- intermetallic PdAg₄ in Immm: r2SCAN+rVV10 (remark: doubtful: it includes the strain energy of another functional's geometry) formation energy from the elements -0.04 eV per atom
- Hf2Nb2C2SeS in P3m1, 2 + 2 superlattice: vdW-DF-cx mean density of states in a window of roughly ±0.4 eV centred on E_F 0.349 states/eV per atom
- anatase TiO₂: WC V/N 11.4 A^3/atom; vs measured: volume 12.01 Å³/atom (diffraction)
- SrCaMgH6 in P-3m1, 2 + 2 superlattice: PBEsol directionally averaged hole effective mass (harmonic mean) 0.403 m₀, G_H 42.26 GPa, Young's modulus (Voigt–Reuss–Hill average) 99.44 GPa, second-order elastic constant C11 104.2 GPa, second-order elastic constant C12 17.03 GPa, second-order elastic constant C13 28.85 GPa
- Hf₂ZrTaW₄Si₄ in Amm2, 1 + 1 superlattice: PET-OMat-S (machine-learned potential) formation energy from the elements -0.39 eV per atom
- HfZrNi₂Cu₂Al₂ in P3m1, 1 + 1 superlattice: r2SCAN+rVV10 V/N 14.6 A^3/atom
- K₂Rh₂SeS₃ in Cm: HSE06 (remark: doubtful) average electron effective mass 0.56 m₀
- Hf2Ge in I4/mcm: PET-MAD-S 1.6 (machine-learned potential) V/N 19.1 A^3/atom
- ZrTaSiGe3 in Pmm2, 2 + 2 superlattice: r2SCAN formation energy from the elements -0.24 eV per atom
- Ba₂La₂Cu₂Se₃S₃ in Pm, 1 + 1 superlattice: HSE06 calculated electronic band gap 1.74 eV
- Zr₂TeSe in Pmc2₁: PBEsol mean density of states in a window of roughly ±0.4 eV centred on E_F 0.437 states/eV per atom
- V2FeRu in P4/mmm, 1 + 1 superlattice: LDA mean density of states in a window of roughly ±0.4 eV centred on E_F 1.345 states/eV per atom, spin polarization around the Fermi energy 32.65 %, maximum spin magnetic moment on a single atom 1.246 Bohr magnetons
- intermetallic Mg₂Cd₂CoCu₃ in P4/mmm, 2 + 2 superlattice: LDA (remark: doubtful) incompressibility 107 GPa
- Sn₃Te (tin telluride) in P4/mmm: r2SCAN (remark: doubtful) mean density of states in a window of roughly ±0.4 eV centred on E_F 0.431 states/eV per atom
- Mg₃ZnSe₂S₂ in Cmm2, 1 + 1 superlattice: HSE03 median of the energy distribution of optical transitions 7.329 eV
- Mo2RhNi in Pmmn: SevenNet-0 (machine-learned potential) formation energy from the elements -0.19 eV per atom
- intermetallic AgHfZrPd in P4mm: PET-MAD-S 1.6 (machine-learned potential) incompressibility 111 GPa
- intermetallic IrAl₅ in P4/mmm: PET-MAD-S 1.6 (machine-learned potential) formation energy from the elements -0.32 eV per atom
- GdLuO₃ (gadolinium lutetium oxide) in P3m1, 1 + 1 superlattice: HSE06 maximum spin magnetic moment on a single atom 6.841 Bohr magnetons
- AgHgAlGaO₄ in P3m1, 1 + 1 superlattice: SevenNet-l3i5 (machine-learned potential) G_H 41.42 GPa, Young's modulus (Voigt–Reuss–Hill average) 112.2 GPa, highest zone-center phonon frequency of the computed cell 657.6 cm^-1, ν_H 0.355
- MgAl₂S₄ (magnesium aluminum sulfide) in I4̄: PET-OMAD-S (machine-learned potential) formation energy from the elements -1.19 eV per atom
- CsHTe in P21/m: PBEsol V/N 37.4 A^3/atom
- Gd3GaO in Pm-3m: MACE-MPA-0 (machine-learned potential) V/N 22.0 A^3/atom
- Eu2Li2Te2HF in P21/m, 2 + 2 superlattice: mBEEF (remark: doubtful: it includes the strain energy of another functional's geometry) formation energy from the elements -1.77 eV per atom
- AgInSeS in R3m, 1 + 1 superlattice: WC elastic-constant Debye temperature T_D 237.3 K
- A15 Nb₃Te: PBEsol+DMFT largest long-lived d-shell local moment in the paramagnetic state 0.072 Bohr magnetons, largest equal-time local magnetic moment of any d shell 1.736 Bohr magnetons, quasiparticle mass enhancement 1/Z 1.102
- LaAuAlGa2 in Imm2: r2SCAN mean density of states in a window of roughly ±0.4 eV centred on E_F 0.257 states/eV per atom
- TaNbS₄ (tantalum niobium sulfide) in P3̄m1, 2 + 2 superlattice: r2SCAN+D3(BJ) V/N 19.4 A^3/atom
- Zn₂VSe₂S₂ in C2, 1 + 1 superlattice: SCAN (remark: doubtful: it includes the strain energy of another functional's geometry) formation energy from the elements -0.75 eV per atom
- Ni2SnTe2, sheet, two layers, turned 180°, Te over Ni: HSE06+D3(BJ) calculated electronic band gap 0.00 eV
- intermetallic LaCuHgAu in Amm2, 1 + 1 superlattice: vdW-DF3-opt2 mean density of states in a window of roughly ±0.4 eV centred on E_F 0.560 states/eV per atom
- ZrTiTa₂V₄Ge₄ in Pmm2, 2 + 2 superlattice: PET-OMat-S (machine-learned potential) formation energy from the elements -0.51 eV per atom